optB88-vdW run on TiGe2O6 (C2, No. 5) finished: computed energy gap = 4.1 eV
PBE0@PBE run on zircon (ZrSiO4), [110] axis strained uniaxially by -4.5% finished: computed energy gap = 7.5 eV; vs experiment: unstrained ZrSiO4 (body-centred tetragonal, I41/amd): band gap 6.5 eV (approximate experimental value)
HSE06@PBE run on CdSe (cadmium selenide) (P63mc, No. 186), using the CdS cell parameters finished: computed energy gap = 1.8 eV; vs experiment: unstrained CdSe (wurtzite, P63mc): band gap 1.73 eV (at Γ)
HSEsol run on ScNbO4 (scandium niobate) (P-4m2, No. 115), using the YNbO4 cell parameters finished: computed energy gap = 3.2 eV; vs experiment: unstrained ScNbO4 (monoclinic wolframite-type, P2/c): band gap 4.8 eV (powder, UV-vis diffuse reflectance)
DFT (LDA) run on Ni4NbGe3 (Pm, No. 6) finished: computed energy gap = 0.0 eV
revPBE+D3(BJ) run on Al3P2As (P3m1, No. 156) finished: computed energy gap = 1.3 eV
rSCAN run on TiTaC (Imma, No. 74), +2.25% (001) biaxial strain finished: computed energy gap = 0.0 eV
PBE0 run on ordered Sn0.25Si0.75 (P-4m2, No. 115), -1.5% (001) biaxial strain finished: computed energy gap = 1.4 eV
GW (G0W0@PBE) run on In2AlN3 (P3m1, No. 156) finished: computed energy gap = 0.8 eV
DFT-PBE run on Ni3In2Bi2 (C2/m, No. 12), -1.2% (010) biaxial strain finished: computed energy gap = 0.0 eV
DFT (LDA) run on CoNiZnSn (P4mm, No. 99), -2.4% (001) biaxial strain finished: computed energy gap = 0.0 eV
PBE+D3 run on ordered InGa0.5Al0.5O3 (P-6m2, No. 187), +2% (0001) biaxial strain finished: computed energy gap = 1.5 eV
hybrid DFT (HSE06) run on ordered Sn0.25Si0.5Ge0.25O2 (C2, No. 5), [010] axis strained uniaxially by +3.6% finished: computed energy gap = 5.3 eV
TPSS run on Ta2N (ditantalum nitride) (I41/amd, No. 141) finished: computed energy gap = 0.0 eV; vs experiment: Ta2N (phase not stated): band gap 0 eV (metallic, no gap)
WC run on GeBi2Te4, ultrathin sheet, uniaxial strain of +2% parallel to the shortest primitive vector, no Poisson relaxation finished: computed energy gap = 0.2 eV
GW (G0W0@PBE) run on ordered LiTa0.5Nb0.5O3 (R-3, No. 148), [0001] axis strained uniaxially by -3.6% finished: computed energy gap = 4.1 eV
hybrid DFT (HSE06) run on ordered Cd0.5Zn0.5O (P3m1, No. 156) finished: computed energy gap = 1.5 eV
optB88-vdW run on Hf2Zr2N3 (R3m) finished: computed energy gap = 0.0 eV
GW (G0W0@PBE) run on HfGeO4 (hafnium germanate) (Pc, No. 7) finished: computed energy gap = 5.8 eV
HSE06@PBE run on Na5Cl3I2 (C2/m), -1% biaxial strain in the (001) plane finished: computed energy gap = 4.4 eV
DFT (r2SCAN) run on δ′-dititanium nitride (I41/amd, No. 141), +3% biaxial strain in (001), no Poisson relaxation finished: computed energy gap = 0.0 eV
HSE03 run on KNaMg2As2 (P4mm), -1.5% biaxial strain in the (100) plane finished: computed energy gap = 1.6 eV
DFT (r2SCAN) run on WCrO6 (P4/mmm, No. 123), -1% (001) biaxial strain finished: computed energy gap = 0.0 eV
DFT-PBEsol run on VS2 (vanadium disulfide) (Pa-3, No. 205), +2% biaxial strain in (001), no Poisson relaxation finished: computed energy gap = 0.0 eV
PBE0 run on alpha-cesium chloride (Pm-3m, No. 221) finished: computed energy gap = 7.1 eV; vs experiment: band gap 8.4 eV (approximate, exciton absorption not clearly separated, optical absorption)
DFT-PBEsol run on ordered In0.125Ga0.5Al0.375Sb (R3m, No. 160), under 4 GPa pressure finished: computed energy gap = 0.2 eV
DFT-PBE run on Li8PbO6 (R-3), -1.6% uniaxial strain along [0001] finished: computed energy gap = 2.7 eV
DFT (r2SCAN) run on WCu (R-3m, No. 166), using the WNi cell parameters finished: computed energy gap = 0.0 eV
PBE0@PBE run on AuAlSe2 (Pmn21), +2.4% uniaxial strain along [100], other dimensions held finished: computed energy gap = 1.8 eV
GW (G0W0@PBE) run on AlIn3As4 (P-43m) finished: computed energy gap = 0.8 eV
DFT (r2SCAN) run on HfPtSe4 (P2/m) finished: computed energy gap = 0.2 eV
DFT (LDA) run on ordered W0.5Mo0.5S2 (P-6m2, No. 187), [11-20] axis strained uniaxially by +1.2% finished: computed energy gap = 0.7 eV; vs experiment: unstrained W0.5Mo0.5S2 (alloy, P63/mmc): band gap 1.4 eV (photoluminescence at ambient conditions)